DFT results

SevenNet-l3i5+D3(BJ) (machine-learned potential) predicts that the (101) surface of Hf2N2O in I4/mmm (3.7 Å film) has an E$_{surf}$ of 0.99 J/m^2. GGA-PBEsol predicts that a neutral vanadium vacancy in rutile VO$_2$ (24-atom simulation cell) has an average outward breathing displacement of the defect's nearest neighbours of 0.116 angstrom and a maximum host-atom displacement of 0.303 angstrom. GGA-PBEsol gives a carbon dopant on a nitrogen site in a sheet of TiNI (1 out of 8) a vacuum work function of 5.28 eV. GGA-PBE predicts that Sb4SeTe5 in C2/m has a lattice parameter a of 21.15 angstrom, a b of 4.284 angstrom, a cell length c of 7.418 angstrom, a density of 5.991 g/cm³, an avg. NN distance r$_{NN}$ of 3.030 angstrom and an interaxial angle β in the conventional cell of 96.72 deg. PET-MAD-S 1.6+D3(BJ) (machine-learned potential) gives a sheet of MoAsBr in #160 (2-layer) an energy of cleavage of 0.57 J/m^2. GGA-PBEsol predicts that the (100) surface of TiVGe2Si2 in C2 (4.2 Å film) has a density of states N(E) averaged over approximately E$_F$ ± 0.2 eV of 0.594 states/eV per atom. GGA-PBE predicts that a (001)-oriented surface of B1 KF (5.4 Å thick layer) has a conduction band minimum below the vacuum level of 0.90 eV. GGA-PBEsol predicts that the (110) surface of VRuSi in F-43m (6.0 Å film) has a vacuum work function of 4.30 eV. MACE-MPA-0+D3(BJ) (machine-learned potential) gives a tin dopant on a gallium site in CaGaGeH in #156 (1 out of 9) a substitution energy of 1.12 eV. RPBE predicts that a (001)-oriented surface of PbBi in #225 (6.4 Å thick layer) (remark: doubtful) has a density of states N(E) averaged over approximately E$_F$ ± 0.2 eV of 0.612 states/eV per atom. GGA-PBEsol gives PtPdGeSi in #31 a density of states N(E) averaged over approximately E$_F$ ± 0.2 eV of 0.244 states/eV per atom. GGA-PBE gives a sheet of rhombohedral WS$_2$ (2-layer) (remark: doubtful) an IP of 5.19 eV. Experiment gives WS2 (R3m) an ionisation energy of 5.74 eV (film, 1 layer). GGA-PBEsol predicts that a neutral oxygen vacancy (next to 2 Hf) in Ba$_2$HfO$_4$ in #139 (35-atom simulation cell) has an average outward breathing displacement of the defect's nearest neighbours of -0.004 angstrom and a maximum host-atom displacement of 0.041 angstrom. revPBE predicts that a (11$\bar{2}$0)-oriented surface of HfZrN$_2$ in #187 (6.3 Å thick layer) has a density of states N(E) averaged over approximately E$_F$ ± 0.2 eV of 0.559 states/eV per atom. SCAN gives the neutral carbon self-interstitial in Ti$_2$CS MAX phase (32-atom simulation cell) a density of states N(E) averaged over approximately E$_F$ ± 0.4 eV of 0.332 states/eV per atom. r2SCAN meta-GGA gives a (11-20) film of Cs$_2$O (≈8-Å-thick layer) a conduction band minimum below the vacuum level of 1.06 eV.